At the r2SCANh level, Ga2AlBN4 in P-42m (+2.25% biaxial strain in the (001) plane) shows a computed min. direct gap of 4.035 eV. According to PBEsol+D3(BJ), c-BP ((001) biaxial strain, ε = +1.2%) has a computed min. direct gap of 3.200 eV. Experiment gives BP (F-43m) a smallest direct gap of 4.25 eV (film, photo- and electroreflectance).